Pb2SnS3 (space group Pmmn), -1% biaxial strain in the (001) plane by sX-LDA -> calculated smallest direct gap 0.846 eV
Zr$_5$C$_4$O (space group R$\bar{3}$m, no. 166) by GGA-PBEsol -> elastic constant C33 396.1 GPa, elastic constant C44 154.3 GPa, Poisson's ratio (Hill average) 0.221, longitudinal speed of sound in a polycrystal 7.924 km/s, transverse speed of sound in a polycrystal 4.742 km/s, elastic Debye temperature 671.2 K
POCl$_3$ (space group Pmn2$_1$, no. 31), under 4.5 GPa by B3LYP -> onset of strong absorption (10 per μm) 7.035 eV, reflectance at 589 nm 7.348 %, refractive index at 589 nm 1.744, extinction coefficient at 589 nm 0.000, refractive index at 193 nm 2.035, extinction coefficient at 193 nm 0.000
Au2CuSn (space group Fm-3m), at 2 GPa by r2SCAN meta-GGA (remark: without LO-TO splitting) -> highest zone-center phonon 126 cm-1
TaW3S3Se5 (space group P3m1) by rev-vdW-DF2 -> formation energy -0.74 eV/atom
InNi$_8$CuSn$_2$ (space group P3m1, no. 156) by r2SCAN meta-GGA -> calculated band gap 0.00 eV
hcp Si by r²SCAN+rVV10 -> density of states within about 0.4 eV of the Fermi level 0.368 states/eV per atom, energy relative to the Pm-3m structure 216.0 meV/atom
L12 VCo$_3$, under biaxial strain of +2.4% in the (001) plane, other dimensions fixed by TM -> density of states within about 0.2 eV of the Fermi level 0.775 states/eV per atom, mean Fermi velocity 2.723 10⁵ m/s, energy relative to the unstrained cell 23.54 meV/atom, mean in-plane stress, positive in tension 13.73 GPa
HfTe2 (space group P63mc) by MS-PBEl -> density of states within about 0.2 eV of the Fermi level 0.250 states/eV per atom
YAg$_2$Ga$_2$ (space group I4/mmm, no. 139) by GGA-PBEsol -> formation energy -0.41 eV/atom
PbPdPt$_2$O$_6$ (space group Cmmm, no. 65) by DFT-LDA -> formation energy -1.00 eV/atom
Co$_3$Pd (space group P6$_3$/mmc, no. 194), FM ordering by r2SCAN meta-GGA -> lattice constant a 5.177 Å, lattice constant c 4.105 Å, density 9.873 g/cm³, mean distance to the nearest neighbour 2.470 Å
AgCuS (space group Cmcm, no. 63), biaxial ε$_∥$ = -1%, (001) plane by GGA-PBEsol (remark: doubtful: the gap is so narrow that the bands may be crossed or inverted) -> calculated band gap 0.06 eV [observed: unstrained AgCuS (room-temperature orthorhombic (beta), Cmc21): band gap = 0.9 eV (optical diffuse reflectance)]
Hf$_2$S (space group P6$_3$/mmc, no. 194), -2.4% [1$\bar{1}$00] uniaxial strain by r2SCAN meta-GGA -> volume 19.2 Å³/atom
Ga$_2$Al$_4$N$_5$As (space group P3m1, no. 156) by r²SCAN+rVV10 -> density of states within about 0.4 eV of the Fermi level 0.151 states/eV per atom
Sc8Mn3SnN2 (space group Amm2), on the lattice of Sc8SnGe3N2 by r2SCAN meta-GGA -> calculated band gap 0.00 eV
MgPb$_2$SnS$_4$ (space group C2/m, no. 12) by r2SCAN meta-GGA -> hole mass (harmonic mean over directions) 0.265 m_e, shear modulus (Hill average) 31.17 GPa, Young's modulus (Hill average) 79.03 GPa, Poisson's ratio (Hill average) 0.268, longitudinal speed of sound in a polycrystal 4.069 km/s
BeCdSi$_2$As$_4$ (space group I$\bar{4}$, no. 82) by r2SCAN meta-GGA -> lowest optical phonon at the zone centre (negative if imaginary) 78.63 cm⁻¹
Ba3SSe2 (space group Immm), +4.5% shear strain between [001] and [100] by TASK -> hole mass (harmonic mean over directions) 0.624 m_e
Ir$_3$Rh$_3$Pt$_2$Al$_8$ (space group Fmm2, no. 42), Fmm2 ordered phase, 43% dissimilar pairs by r2SCAN meta-GGA -> density of states within about 0.4 eV of the Fermi level 0.259 states/eV per atom, energy relative to the Fmm2 order with 57% unlike pairs -1.986 meV/atom
Cs$_2$KTiF$_6$ (space group Fm$\bar{3}$m, no. 225), biaxial ε$_∥$ = -2.25%, (111) plane by rSCAN (remark: doubtful: the cells may be in different spin or electronic states, so their differences needn't come from the stated change) -> density of states within about 0.2 eV of the Fermi level 0.558 states/eV per atom
HgZn3Se4 (space group P-4m2) by GGA-PBEsol -> volume 23.9 Å³/atom
RuPd$_3$Ge$_2$Si$_2$ (space group P4mm, no. 99), biaxial ε$_∥$ = +1.5%, (001) plane by r²SCAN+SOC -> density of states within about 0.2 eV of the Fermi level 0.189 states/eV per atom, largest spin moment on one atom 0.599 μB, largest orbital moment on one atom, in size 0.021 μB
Ti$_4$ZnRh (space group P4/nmm, no. 129) by WC -> density of states within about 0.4 eV of the Fermi level 0.759 states/eV per atom